Calculated properties

A (0001)-oriented surface of 4H diamond (C) (P6₃/mmc) (slab thickness 4.1 Å, H-passivated) was studied in HSEsol, where its computed minimum vertical band gap equals 3.877 eV. In the lab, bulk C (diamond, Fd-3m) shows a smallest direct gap of 7.3 eV (Γ25'v to Γ15c).
Within PBE, rhombohedral Pd₃PtSe₈ (R3̄) is found to have an electronic density of states near the Fermi level (within about 0.4 eV) of 0.571 states/eV per atom.
Within HSE06, a (010)-oriented surface of orthorhombic Sc₂InN₃ (Immm) (6.9 Å thick layer) is found to have a conduction band minimum below the vacuum level of 2.17 eV.
ZrCoH3 (Cmcm) was studied in PBEsol, where its electronic density of states near the Fermi level (within about 0.2 eV) equals 0.465 states/eV per atom, its spin polarization ratio near the Fermi energy equals 4.26 % and its highest spin moment of any atom equals 0.268 μ_B.
Within LDA, cubic Al₃GaN₄ (P4̄3m) (remark: doubtful: it includes the strain energy of another functional's geometry) is found to have an enthalpy of mixing ΔH_mix from the F4̄3m end members GaN and AlN of -2.776 meV/atom.
cubic La₄Mg₃Zn (Im3̄m) was studied in PBE, where its isotropic aggregate VP equals 3.673 km/s, its S-wave velocity of the polycrystalline material equals 2.116 km/s and its elastic Debye temperature θD equals 225.3 K.
A (110)-oriented surface of tetragonal Rb₂ClI (P4/mmm) (11.7 Å thick layer) was studied in PBEsol, where its conduction band minimum below the vacuum level equals 1.61 eV.
A 2D slab of monoclinic GeSSe (P2/m) (layer count 1) was studied in r2SCAN, where its conduction band minimum below the vacuum level equals 5.79 eV.
As substituting for Si in CoNiSi4 (P4/mmm) (under -1% of biaxial strain in the (001) plane, 25% As) was studied in LDA, where its electronic density of states near the Fermi level (within about 0.4 eV) equals 0.308 states/eV per atom.
tetragonal Pt₂Ni₂GeSi₃ (P4mm) (ε_biaxial = -2%, strain plane (001)) was studied in LDA, where its electronic density of states near the Fermi level (within about 0.4 eV) equals 0.295 states/eV per atom.
The (100) surface of ε-HfH2 (I4/mmm) (8.7 Å film) was studied in optB88-vdW, where its WF equals 3.26 eV.
A 2D slab of HfTaSe₄ was studied in PBE, where its electronic density of states near the Fermi level (within about 0.4 eV) equals 0.373 states/eV per atom.
A 2D slab of 3R-MoSe₂ (R3m) (N = 2 layers) was studied in PBE+D3(BJ), where its electron effective mass m* equals 0.68 mₑ.
Within PBE, MnFeTi4O8 (F-43m) (remark: doubtful: it includes the strain energy of another functional's geometry) is found to have an enthalpy of mixing ΔH_mix from the Fd3̄m end members MnTi₂O₄ and FeTi₂O₄ of -1.655 meV/atom.
A (010)-oriented surface of orthorhombic Ta₂S₅ (Pmmn) (14.6 Å thick layer) was studied in PW91, where its WF equals 5.27 eV.
A (001)-oriented surface of monoclinic RbBSe₃ (P2₁/c) (5.9 Å thick layer) was studied in PBEsol, where its conduction band minimum below the vacuum level equals 3.10 eV.
A (001)-oriented surface of baddeleyite (ZrO₂) (5.2 Å thick layer) was studied in HSE06@PBE, where its computed energy gap equals 5.87 eV. As measured, bulk ZrO2 (monoclinic, P21/c) has a band gap of 5.83 eV (direct).
A (001)-oriented surface of TiN (12.7 Å thick layer) was studied in r2SCAN (remark: doubtful: it includes the strain energy of another functional's geometry), where its γ_surf equals 1.47 J/m2.
Within PBE, a (001)-oriented surface of monoclinic CuP₂ (P2₁/c) (13.9 Å thick layer) (remark: doubtful: the gap is so narrow that the bands may be crossed or inverted) is found to have a computed minimum vertical band gap of 0.230 eV.
Within PBEsol, a (001)-oriented surface of monoclinic Cu₅Zn₂ (C2/m) (17.5 Å thick layer) is found to have an average nearest-neighbor distance ⟨dNN⟩ of 2.498 angstrom, a film thickness (nucleus to nucleus) of 16.44 angstrom and a smallest interatomic separation of 2.439 angstrom.
Within GFN1-xTB (tight binding), GaAs is found to have a V/N of 24.1 Å³/atom. Measurements on GaAs (F-43m) find a volume of 22.59 Å³/atom (diffraction).
A 2D slab of HfO₂ was studied in HSE06, where its computed largest energy gap near the Fermi level equals 6.445 eV and its computed E_gap (HOMO-LUMO) equals 6.445 eV.
Within MACE-MPA-0 (machine-learned potential), Pd2Ni3 (C2/m) is found to have a minimum optical phonon frequency ω_min at the Γ point (imaginary modes negative) of 103.9 cm⁻¹.
Within MACE-MPA-0 (machine-learned potential), a (100)-oriented surface of orthorhombic Fe₂SeTe (Pmmn) (7.8 Å thick layer) (remark: doubtful) is found to have a γ_surf of 0.12 J/m2.
A (110)-oriented surface of orthorhombic Fe₂CoNi (Pmmm) (6.2 Å thick layer) was studied in PBE, where its γ_surf equals 2.08 J/m2.
Within LDA, a neutral Ge vacancy (site 3 of 3) in SnGe5Se6 (Pm) (24-atom cell, from the pure elements) (remark: doubtful: it includes the strain energy of another functional's geometry) is found to have a defect formation enthalpy ΔHf of 0.71 eV.
tetragonal GeSiO₄ (P4̄2₁m) was studied in PBE, where its computed energy gap equals 2.71 eV.
Within PBE, triclinic CoNiCd₂Sb₈ (P1̄) is found to have a V/N of 24.6 Å³/atom.
A substitutional Mg impurity at the Ga site in trigonal In₂GaAs₂Sb (P3m1) (substituted fraction x = 1/4) was studied in LDA, where its ΔE_sub equals -0.43 eV.
Within PBEsol, a substitutional Hg impurity at the Na site (site 1 of 2) in rhombohedral Na₄LiF₅ (R3̄m) (substituted fraction x = 1/12) (remark: doubtful) is found to have a cell spin magnetic moment of 0.125 μ_B and a highest spin moment of any atom of 0.030 μ_B.
Within r2SCAN, Mn substituting for Ti (site 2 of 2) in Ti2HfCN2 (Imm2) (1 in 10) is found to have an electronic density of states near the Fermi level (within about 0.4 eV) of 0.330 states/eV per atom, a spin polarization ratio near the Fermi energy of 6.79 %, a cell spin magnetic moment of 4.537 μ_B and a highest spin moment of any atom of 3.758 μ_B.
The (11-20) surface of KCaCO3F (P-6m2) (10.3 Å film) was studied in r2SCAN+D3(BJ)-ATM, where its γ_surf equals 0.61 J/m2.